Formula	Space group	Case	Method	Result	measured
MnCoGe	P6_3/mmc	under biaxial strain of +2% in the (0001) plane, other dimensions fixed	DFT-PBEsol	density of electronic states g(E) within roughly 0.2 eV on either side of the Fermi level 0.773 states/eV per atom; spin polarisation near the Fermi level -7.11 %; maximum spin magnetic moment on a single atom 2.628 μB; elastic strain energy 13.77 meV atom⁻¹; mean biaxial stress (tension positive) 9.238 GPa	MnCoGe (hexagonal Ni2In-type, P63/mmc): ordered moment 2.4 μB (for Mn, NMR)
GaAl	R-3m	-1% biaxial strain in the (0001) plane	PBE+D4	density of electronic states g(E) within roughly 0.2 eV on either side of the Fermi level 0.391 states/eV per atom; average electron speed at the Fermi level 14.17 10⁵ m/s	-
3C-silver	-	P = 4 GPa	TPSS	density of electronic states g(E) within roughly 0.2 eV on either side of the Fermi level 0.259 states/eV per atom; average electron speed at the Fermi level 14.34 10⁵ m/s	-
CaLaTi2O6	Fm-3m	-	DFT-PBE	density of electronic states g(E) within roughly 0.2 eV on either side of the Fermi level 0.267 states/eV per atom; Hill shear modulus 91.99 GPa; Hill Young's modulus EH 235.9 GPa; second-order elastic constant C11 333.2 GPa; second-order elastic constant C12 104.2 GPa; second-order elastic constant C44 79.43 GPa	-